AlB3As4 [C2/m] was studied in PET-OMat-S (machine-learned potential) (remark: doubtful: it includes the strain energy of another functional's geometry), where its formation enthalpy equals 0.3 eV/atom.

GaAlAsSb [No. 160] was studied in LDA (remark: doubtful: it includes the strain energy of another functional's geometry), where its formation enthalpy equals -0.2 eV/atom.

Cu2NiSn [No. 6] was studied in PBE (remark: doubtful: it includes the strain energy of another functional's geometry), where its formation enthalpy equals 0.0 eV/atom. As measured, Cu2NiSn (alloy, Fm-3m) has a formation enthalpy of -56.39 kJ/mol (298 K, tin solution drop calorimetry).

Within rSCAN, In3P2Sb [No. 119] is found to have a formation enthalpy of -0.3 eV/atom.

ordered CdS0.5Se0.5 [No. 8] (Cm configuration, 44% heteroatomic pairs) was studied in revPBE+D3(BJ), where its formation enthalpy equals -0.6 eV/atom.

TiMoC [P3m1] was studied in TPSS, where its formation enthalpy equals -0.5 eV/atom.

Within PBEsol, La3Mo2N3O4 [No. 119] is found to have a formation enthalpy of -2.1 eV/atom.

InSe (indium(II) selenide) [No. 140] was studied in LAK (remark: doubtful: it includes the strain energy of another functional's geometry), where its formation enthalpy equals -0.6 eV/atom. Experiment gives InSe (phase not stated) a formation enthalpy of -118 kJ/mol, or -0.6115 eV/atom (powder, 298.15 K, uncertainty 13 kJ/mol, auxiliary data not documented, oxygen combustion calorimetry).

CuAlAsCl [No. 160] was studied in PBE+D3, where its formation enthalpy equals -0.3 eV/atom.

Pd3Cu3Sn2 [No. 25] was studied in MACE-MPA-0 (machine-learned potential), where its formation enthalpy equals -0.3 eV/atom.

Within PBE, ordered Zr0.25Hf0.75Si [No. 25] is found to have a formation enthalpy of -0.5 eV/atom.

AuAl [Pm-3m] was studied in r2SCAN, where its formation enthalpy equals -0.2 eV/atom. Measurements on AuAl (phase not stated) find a formation enthalpy of -18.5 kcal/mol (298 K).